Ti8Si (C2/m), (40-3) surface, slab: large by RPBE -> RPBE-calculated hydrogen adsorption energy ΔE_H* -0.951 eV
AgCdCuS4Si (Pc, monoclinic) by DFT (r2SCAN) -> ΔH_f -0.60 eV atom⁻¹
AsPoRh (P213, cubic) by hybrid DFT (HSE06) -> calculated energy gap 0.54 eV
CrGaV6 (Pm-3, cubic) by DFT (r2SCAN) -> calculated energy gap 0.00 eV
VO (vanadium monoxide) (Pmmn, orthorhombic), (010)-oriented surface by DFT (r2SCAN) (remark: on (010), next to V) -> energy barrier for dissociating gaseous H2O on the surface (r²SCAN) 0.15 eV, energy barrier for H2O dissociation from the molecularly adsorbed state (r²SCAN) 0.89 eV, r2SCAN transition-state energy for H2O dissociation 0.15 eV, dissociative chemisorption energy of H2O with fragments on neighbouring sites at the r²SCAN level -1.28 eV
Pr4SbTe3 (I4/mmm, tetragonal) by DFT (r2SCAN) (remark: 4f moments left out) -> magnetic moment per atom 0.00 μB per atom
Ba24Hf5O36W (P-3, trigonal) by DFT (r2SCAN) (remark: the magnetic order is undecided) -> largest site-resolved magnetic moment 0.77 μB, μ_0M 0.02 T, FM stabilisation energy against the most favourable competing order 0.0 meV per magnetic atom
cubic Y2O3 (Ia-3), no spin by DFT (r2SCAN) -> atomic volume 14.9 Å³/atom [expt.: Y2O3 (Ia-3): volume = 14.90 Å³/atom (295 K, diffraction)]